We ran HSE06@PBE on a freestanding sheet of HfSe2 (uniaxial strain of +2.4% in the sheet plane, transverse to the shortest primitive vector) and found that its theoretical smallest direct gap is 2.177 eV. When a freestanding sheet of ZrS2 is calculated with HSEsol, the theoretical smallest direct gap is 2.556 eV. We ran PBE+D3(BJ) on CdHgBr2I2 in P-4m2 (-0.5% uniaxial strain along [110]) and found that its theoretical smallest direct gap is 1.266 eV. When NaKO in F-43m, cubic is calculated with r2SCAN+D3(BJ), the theoretical smallest direct gap is 2.371 eV. We ran PBEsol on MgCdZnS3 in P3m1 (+2.4% biaxial strain in the (0001) plane, other dimensions held) and found that its theoretical smallest direct gap is 1.385 eV. We ran PBE+D4 on B1 LiCl (+2% biaxial strain parallel to (001), zero out-of-plane strain) and found that its theoretical smallest direct gap is 6.217 eV. Experiment gives unstrained LiCl (Fm-3m) a band gap of 9.4 eV. We ran PBE on MoSeS in P-6m2, hexagonal and found that its theoretical smallest direct gap is 1.433 eV. When SrBiO2I in Cmcm (-0.5% uniaxial strain along [100]) is calculated with HSE06@PBE, the theoretical smallest direct gap is 4.256 eV. We ran LDA on Ba2ZrHfO6 in Fm-3m, cubic (at the lattice parameters of Ba2ZrTiO6) and found that its theoretical smallest direct gap is 3.376 eV. We ran GW (G0W0@PBE) on GeSi2 in P3m1, trigonal and found that its theoretical smallest direct gap is 1.839 eV. We ran GW (G0W0@PBE) on tetragonal PbTiO3 and found that its theoretical smallest direct gap is 3.780 eV. We ran LAK on BiGaSe2Te in R3m, rhombohedral and found that its theoretical smallest direct gap is 1.057 eV. When Sc3InN4 in C2/m, monoclinic is calculated with r2SCAN, the theoretical smallest direct gap is 1.354 eV. We ran rev-vdW-DF2 on β-SnSe (-0.75% isotropic strain within the (010) plane) (remark: doubtful: the gap is so narrow that the bands may be crossed or inverted) and found that its theoretical smallest direct gap is 0.278 eV. In the lab, unstrained SnSe (Pnma) shows a smallest direct gap of 1.3 eV (bulk). When B2NP in P-6m2, hexagonal is calculated with LDA, the theoretical smallest direct gap is 0.341 eV. When rock-salt RbI (at a pressure of 1.5 GPa) is calculated with GW (G0W0@PBE), the theoretical smallest direct gap is 6.084 eV. Experiment gives RbI (rocksalt, Fm-3m) at ambient pressure a band gap of 6.1 eV. When GeBi3SbSe7 in P3m1, trigonal is calculated with HSE06@PBE (remark: doubtful: the step to a band edge, which was taken from another method's bands, may not hold here), the theoretical smallest direct gap is 0.437 eV. We ran PBE on BeIn2P2S in P-6m2, hexagonal and found that its theoretical smallest direct gap is 0.389 eV. When CdMgSTe in R3m, rhombohedral (+1% isotropic strain within the (10-10) plane) is calculated with HSE06@PBE, the theoretical smallest direct gap is 1.327 eV. When CdZn3S4 in P3m1, trigonal ([0001], [11-20] shear strain component = +2.25%) is calculated with HSE06@PBE, the theoretical smallest direct gap is 2.499 eV. When Cd0.25Zn0.75S (alloy, P63mc) is measured, the band gap is 3.2 eV (film, optical absorption). When cubic Li3Bi in Fm-3m is calculated with PBEsol, the theoretical smallest direct gap is 1.115 eV. We ran LDA on InB3N4 in Pmm2, orthorhombic (remark: doubtful: it relaxed to a cell whose proportions differ from the given one's by over 8%) and found that its theoretical smallest direct gap is 0.890 eV. We ran PBE0 on Au2ZnGeS4 in I-42m, tetragonal (at the lattice parameters of Au2ZnSnS4) and found that its theoretical smallest direct gap is 1.043 eV. When In2GaAlSe6 in P-6m2 is calculated with LAK (remark: doubtful: the gap is so narrow that the bands may be crossed or inverted), the theoretical smallest direct gap is 0.029 eV. When double perovskite Ba2NaReO6 is calculated with HSE06, the theoretical smallest direct gap is 3.186 eV. When PbFCl-type SrFBr (-1% [110] uniaxial strain) is calculated with PBEsol, the theoretical smallest direct gap is 4.798 eV. When In2GaAs3 in Imm2, orthorhombic is calculated with r2SCAN, the theoretical smallest direct gap is 0.235 eV. When Cs2AgBiCl6 double perovskite in Fm-3m, cubic is calculated with LAK, the theoretical smallest direct gap is 3.433 eV. When GeSiO4 in Pc, monoclinic is calculated with PBEsol, the theoretical smallest direct gap is 4.292 eV. When HfSnTe4 in I-4, tetragonal (-2.4% isotropic strain within the (001) plane) is calculated with optB88-vdW, the theoretical smallest direct gap is 0.507 eV. We ran HSE06 on Ba3ZrTi2O9 in P4mm, tetragonal (at a pressure of 15 GPa) and found that its theoretical smallest direct gap is 3.406 eV. We ran mBJ on ZrSiO4 in Cmmm, orthorhombic and found that its theoretical smallest direct gap is 2.699 eV.